Calculations on Y6Rh2Al5InGe4 in Amm2 with PET-OMAD-S (machine-learned potential) yield a shear modulus (Hill average) of 61.73 GPa, a Young's modulus (Hill average) of 150.9 GPa, a highest zone-centre vibration of the computed cell of 342.2 cm⁻¹, an energy of mixing from Y3RhAl3Ge2 and Y3RhIn3Ge2 in the P-62m structure of 1.325 meV/atom, a Poisson's ratio (Hill average) of 0.222 and a longitudinal speed of sound in a polycrystal of 5.349 km/s. Calculations on Rb3LuF6 in C2/m with DFT (r2SCAN) yield a computed smallest direct gap of 5.819 eV. Calculations on a neutral vacancy on the Ru sublattice in cubic Mg<sub>2</sub>RuH<sub>6</sub> in Fm-3m, #225 (72-atom supercell) with vdW-DF-cx yield a computed widest gap near the Fermi level of 1.127 eV and a computed gap between filled and empty levels of 0.188 eV. Calculations on alpha-PbO2-type GeO<sub>2</sub> with HISS yield a computed widest gap near the Fermi level of 5.636 eV and a computed gap between filled and empty levels of 5.636 eV. In experiments on GeO2 (rutile, P42/mnm), the band gap is 4.68 eV (10 K, optical absorption). Calculations on a Pt dopant on an Al site in CsCl-type PdAl (Pt doping level: 12.5%) with hybrid DFT (HSE06) yield a density of states within about 0.4 eV of the Fermi level of 0.301 states/eV per atom. Calculations on tetragonal LiTiPtGa in P4/nmm, #129 with PET-OMAD-S (machine-learned potential) yield a volume of 15 Å³/atom. Calculations on a Ge dopant on a P site (site 3 of 3) in orthorhombic ordered In<sub>0.25</sub>Al<sub>0.75</sub>P<sub>0.75</sub>As<sub>0.25</sub> in Pmm2, #25 (substitution level 1/12) with WC (remark: doubtful: it includes the strain energy of another functional's geometry) yield a substitution energy of 2.2 eV. Calculations on rhombohedral SrTiF<sub>6</sub> in R-3m, #166 with DFT (r2SCAN) yield a formation energy of -3.9 eV/atom.